Calculated properties

Li2TaNbO6 (R-3), (11-20) surface, 7.7 Å film by DFT (PBEsol) => calculated band gap 2.78 eV
β-silver telluride(001) slab, thickness t = 3.8 Å by HSE06 hybrid DFT => calculated band gap 0.48 eV [expt.: bulk Ag2Te (P21/c): band gap = 0.01 eV (absorption derived from THz-to-UV reflectivity)]
monoclinic Ge2Si(001) slab (C2/c), 9.7 Å thick hydrogen-passivated film by DFT (PBEsol) => calculated band gap 0.88 eV
vacancy-ordered double perovskite Cs2PtBr6 (Fm-3m), (110) surface, 15.6 Å film by r2SCAN meta-GGA => calculated band gap 1.56 eV [expt.: bulk Cs2PtBr6 (Fm-3m): optical gap = 1.88 eV (powder)]
FeB-type hafnium monosilicide(100) slab, thickness t = 3.4 Å by WC => calculated band gap 0.00 eV
ZrTi3O8 (I-42m) by DFT (PBE) => calculated band gap 2.55 eV
trigonal In3AlGa2P3As3(10-10) slab (P31m), thickness t = 6.2 Å by HSE06@PBE => calculated band gap 1.52 eV
β-Ga2O3 (C2/m), (100) surface, 11.9 Å film by DFT (PBEsol) => calculated band gap 2.19 eV [expt.: bulk Ga2O3 (β, C2/m): optical gap = 4.7 eV (single crystal, (100) face, UV transmission)]